DFT results

- AlB2-type ZrB2 in P6/mmm: revTPSS isotropic shear modulus 246 GPa, isotropic Young's modulus 557 GPa, isotropic Poisson's ratio 0.130, elastic constant C11 587 GPa, elastic constant C12 54.7 GPa, elastic constant C13 130 GPa; vs experiment: shear modulus 220 GPa (ceramic), Young's modulus 503 GPa (297 K), Poisson's ratio 0.11 (polycrystal), C11 568 GPa (hexagonal), C12 56.9 GPa (single crystal, 300 K), C13 121 GPa (hexagonal)
- orthorhombic FeHoO3: r2SCAN, with HSE06's ε∞ static dielectric constant 28.1
- BaMn2P2 in I4/mmm: r2SCAN isotropic shear modulus 36.2 GPa, isotropic Young's modulus 88.9 GPa, isotropic Poisson's ratio 0.229, elastic constant C11 126 GPa, elastic constant C12 14.1 GPa, elastic constant C13 30.8 GPa
- cubic Eu3S4 in I-43d, #220: vdW-DF2 magnetic moment 2.71 μB per atom
- B2 RuSc in Pm-3m, #221: PBE formation energy -0.51 eV per atom; vs experiment: formation enthalpy -89 kJ/mol, or -0.4612 eV/atom (powder, direct synthesis calorimetry)
- Ti3GeC2 in P63/mmc: optB86b-vdW (remark: without LO-TO splitting) highest zone-center phonon 669 cm⁻¹; vs experiment: highest zone-centre phonon 664 cm⁻¹ (highest Raman-active mode, A1g, Raman spectroscopy)
- Cu12Sb4S13 in I-43m: PBE0 volume 19.3 Å³ per atom; vs experiment: volume 19.00 Å³/atom (295 K, diffraction)
- tetragonal FeGa3 in P4_2/mnm, #136, r²SCAN-relaxed geometry: r2SCANh calculated band gap 1.07 eV